Task: estimate the r²SCAN0 result for La4FeSb2Se10 [Pbcm].
Answer: theoretical Eg 2.8 eV

Task: estimate the PBE0 result for B1 LiCl.
Answer: static dielectric constant 14
Measurements on it find a static permittivity of 11.05 (298 K, at 2 MHz).

Q: What does SCAN give for Ti2AlC MAX phase?
A: The magnetization M is 0.0 μ_B/atom.

Task: estimate the PBE result for cubic EuRu4Sb12 [Im-3].
Answer: longitudinal sound speed cl 4.33 km/s, shear wave velocity 2.35 km/s and Debye characteristic temperature 267 K
Measurements on it find a Debye temperature of 262 K (filled skutterudite, single crystal, calorimetric, fitted together with an Einstein mode).

Q: What does HISS give for chalcopyrite ZnGeP2 [I-42d] (on the r2SCAN structure)?
A: The theoretical Eg is 2.2 eV.
In experiments on ZnGeP2 (I-42d), the band gap is 2.1 eV (chalcopyrite).

Q: What does MS2 give for monoclinic Ba2ZnV2O8 [P2_1/c]?
A: The unit-cell parameter a is 7.953 Å, the lattice constant b is 16.138 Å, the cell parameter along the c axis is 6.143 Å and the unit cell parameter beta is 90.43 °.

Q: What does r2SCAN give for tetragonal FeTe?
A: The local spin moment on Fe is 3.09 μ_B.
In experiments on FeTe (P4/nmm), the ordered moment is 2.3 μB (for Fe, approximate).

Q: What does r2SCAN give for GdRh2 [Fd-3m]?
A: The formation energy is -0.7 eV per atom.
Experimentally, it has a formation enthalpy of -196 kJ/mol (give or take 0.017, by direct synthesis calorimetry).